Simulation summary

According to r²SCAN, ScFe2Si2 (scandium iron silicide) (I4/mmm) has a cell volume per atom of 14 Å3/atom. When ScFe2Si2 (Pbcm) is measured, the volume is 13.44 Å³/atom (diffraction).
According to r²SCAN, CaCuOCl (Cmcm) has a cell volume per atom of 20 Å3/atom.
At the GGA-PBE level, 1H-CaAlSi shows a cell volume per atom of 22 Å3/atom.
According to r²SCAN, beryllium orthosilicate (Be2SiO4) (I-4) has a cell volume per atom of 9 Å3/atom. As measured, Be2SiO4 (R-3) has a volume of 8.75 Å³/atom (298 K, diffraction).
According to r2SCAN+rVV10, Y2CI2 (R-3m) has a cell volume per atom of 27 Å3/atom.
At the r²SCAN level, Al3BO6 (Pnma) shows a cell volume per atom of 8 Å3/atom.
According to r²SCAN, Pr2Co2Si2I (P-4m2) has a cell volume per atom of 23 Å3/atom.
At the r²SCAN level, anhydrous magnesium sulfate (MgSO4) (Cmcm) shows a cell volume per atom of 11 Å3/atom. As measured, it has a volume of 11.03 Å³/atom (300 K, diffraction).
According to r²SCAN, VRhAs (P-62m) has a cell volume per atom of 15 Å3/atom.
According to r²SCAN, Th2(CN2)N2 (P-3m1) has a cell volume per atom of 16 Å3/atom.
According to HSE06+D3, ThAgAsO (P4/nmm) has a cell volume per atom of 17 Å3/atom.
According to r²SCAN, potassium plumbite (K2PbO2) (P-1) has a cell volume per atom of 22 Å3/atom.